DFT results

compound; symmetry; case; method; calculated bandgap energy [eV]; lab value
C₈H₇IO₂Ru; P1̄; -; DD-RSH-CAM+SOC; 5.10; -
AgAuNiBi; P3m1; -; hybrid DFT (HSE06); 0.00; -
Ni₄Pt; I4/m; -; DFT (LDA); 0.00; -
Ni₃Nb₄; P6/mmm; on the lattice of Nb4Au3; hybrid DFT (HSE06); 0.00; -
yttrium diboride; P6/mmm; on the lattice of NpB2; DFT-PBEsol; 0.00; unstrained YB2 (P6/mmm): band gap 0 eV (metallic, no gap)
HfCrN; P4/nmm; +2% uniaxial strain along [001], other dimensions held; hybrid DFT (HSE06); 0.00; -
Ca2MnS3; P-3m1; on the lattice of Ca2MgS3; DD-PBE0; 2.20; -
GaAl2P3; P3m1; -1.6% uniaxial strain along [0001]; hybrid DFT (HSE06); 2.20; -
C40 titanium disilicide; -; -; HSEsol; 0.00; TiSi2 (ε): band gap 0 eV (metallic, no gap)
TaPt2S3Se3; Cm; +3.6% biaxial strain in the (100) plane, other dimensions held; r2SCAN+D3(BJ); 0.00; -
AgW₂Te₄; P3m1; on the lattice of Nb2AgTe4; hybrid DFT (HSE06); 0.00; -
Te₂Se; P6₃mc; +3% uniaxial strain along [0001], other dimensions held; rev-vdW-DF2; 0.39; -
BiInAgCo; Pmn2₁; -2.25% uniaxial strain along [100]; DFT (r2SCAN); 0.00; -
InBr; Cmcm; -; DFT (r2SCAN); 1.28; band gap 2.13 eV (single crystal, 2 K, wavelength-modulated absorption)
Ti2Nb2MoNi; P4mm; +1.5% biaxial strain in the (110) plane; HISS; 0.00; -
Ag₂GeS₃; Cmc2₁; -; rSCAN; 0.97; band gap 1.98 eV (optical absorption edge)